Simulation summary

[non-SCC DFTB (tight binding)] beta-silicon nitride, +0.5% strain applied along the [0001] axis: energy relative to the unstrained cell = 0.427 meV/atom, uniaxial stress, positive in tension = 2.627 GPa
[LDA] Al5 Cu1 Mo1 W1 (space group P4/mmm, No. 123), under biaxial strain of -1.6% in the (001) plane: volume = 14 Å³/atom
[r2SCAN] C2 Hf1 Si1 (space group R3m, No. 160) (remark: without LO-TO splitting): top optical phonon = 794 cm-1
[r2SCAN] orthorhombic silver sulphate (space group Fddd, No. 70): lowest optical phonon at the zone centre (negative if imaginary) = 29.00 cm⁻¹
[PBEsol] Ba3 Nb2 O9 Zr1 (space group P4/mmm, No. 123): volume = 14 Å³/atom
[PET-OMat-S (machine-learned potential)] Ni3 P8 Ti4 (space group P-4m2, No. 115): bulk modulus = 140 GPa
[HSE06] HgMnTe2 (space group Cm): largest spin moment on one atom = 4.418 μB
[PBEsol] ScCdInO4 (space group R3m), +1.6% biaxial strain in the (0001) plane: strain normal to the (0001) plane = -1.342 %
[r2SCAN] Ge1 Hf1 O7 Sc2 (space group Cm, No. 8), under biaxial strain of +1% in the (001) plane: volume = 14 Å³/atom
[rVV10] GeBi3SbTe7 (space group P3m1), -0.75% biaxial strain in the (0001) plane: hole mass (harmonic mean over directions) = 0.088 m_e, energy relative to the unstrained cell = 0.774 meV/atom, mean in-plane stress, positive in tension = -0.496 GPa
[PBE] Ag7 Li1 (space group Fm-3m, No. 225): Poisson's ratio (Hill average) = 0.342, longitudinal speed of sound in a polycrystal = 3.605 km/s, transverse speed of sound in a polycrystal = 1.765 km/s, elastic Debye temperature = 227.2 K
[PBEsol] Ba2 Fe1 Hg1 S4 (space group P4/mmm, No. 123), under biaxial strain of +0.5% in the (110) plane: density of states at the Fermi level = 0.313 states/eV per atom, spin polarisation near the Fermi level = -75.94 %, largest spin moment on one atom = 2.732 μB, energy relative to the unstrained cell = 0.300 meV/atom, mean in-plane stress, positive in tension = 0.365 GPa
[SCAN] SnSi3O8 (space group P3m1): hole mass (harmonic mean over directions) = 2.177 m_e
[PBEsol] C1 Na4 S6 Si1 (space group C2, No. 5): volume = 21 Å³/atom
[SevenNet-l3i5 (machine-learned potential)] Au3 Pd1 (space group C2/m, No. 12), under biaxial strain of +1.6% in the (100) plane: volume = 18 Å³/atom
[PBE] Ge2Sn3SiN8 (space group Pm), +0.75% biaxial strain in the (100) plane: calculated smallest direct gap = 0.791 eV
[PBEsol] Mo1 Re1 Te4 (space group Cm, No. 8) (remark: doubtful: it includes the strain energy of another functional's geometry): energy of formation = 0.0 eV/atom
[PBEsol] I2 Li1 Tl1 (space group P4/mmm, No. 123): energy of formation = -0.9 eV/atom
[LDA] Al1 Bi1 Se2 Te1 (space group R3m, No. 160): volume = 26 Å³/atom
[PET-OMAD-S (machine-learned potential)] Au1 Sb1 Se2 (space group P3m1, No. 156): energy of formation = 0.1 eV/atom
[LDA] NbMo (space group Cmmm), +0.75% shear strain between [010] and [100] (remark: without LO-TO splitting): top optical phonon = 257 cm-1
[PBE] Au1 Pd1 Sn8 (space group C222, No. 21), under biaxial strain of -2% in the (001) plane (remark: doubtful): energy relative to the unstrained cell = 7.367 meV/atom
[SevenNet-l3i5 (machine-learned potential)] TaNbNi6 (space group Pmm2), -1.5% biaxial strain in the (100) plane: energy relative to the unstrained cell = 5.849 meV/atom, mean in-plane stress, positive in tension = -5.217 GPa
[PBEsol] Al2 Rh1 Ru1 (space group P4/mmm, No. 123): density of states within about 0.2 eV of the Fermi level = 0.419 states/eV per atom, mean Fermi velocity = 5.434 10⁵ m/s, shear modulus (Hill average) = 120.5 GPa, Young's modulus (Hill average) = 305.1 GPa, elastic constant C11 = 364.4 GPa, elastic constant C12 = 144.0 GPa
[rVV10] Mo3 Te8 W1 (space group P-6m2, No. 187), -1% strain applied along the [11-20] axis: volume = 26 Å³/atom
[r2SCAN] Ti6CN5 (space group P2/m): shortest distance from N to its first shell of neighbours = 2.115 Å, longest distance from N to its first shell of neighbours = 2.150 Å
[PBEsol] Bi1 I4 Tl1 (space group Cmmm, No. 65) (remark: without LO-TO splitting): top optical phonon = 123 cm-1
[r2SCAN] TiN (titanium mononitride), under biaxial strain of +1.5% in the (001) plane: volume = 10 Å³/atom; vs lab value: unstrained TiN (Fm-3m): volume 9.49 Å³/atom (diffraction)
[SevenNet-0 (machine-learned potential)] As1 Pt2 Sb1 (space group P-6m2, No. 187), under biaxial strain of +1% in the (0001) plane: volume = 20 Å³/atom
[r2SCAN] NbIr3 (space group Pm-3m): energy of formation = -0.7 eV/atom
[PBEsol] C3 Ge1 Pb4 (space group P-4m2, No. 115), +3% (001) biaxial strain, out-of-plane dimension fixed: mean distance to the nearest neighbour = 2.411 Å, shortest distance from Ge to its first shell of neighbours = 2.764 Å, longest distance from Ge to its first shell of neighbours = 2.764 Å
[rev-vdW-DF2] Ba1 O2 Sn1 (space group P4mm, No. 99): energy of formation = -2.1 eV/atom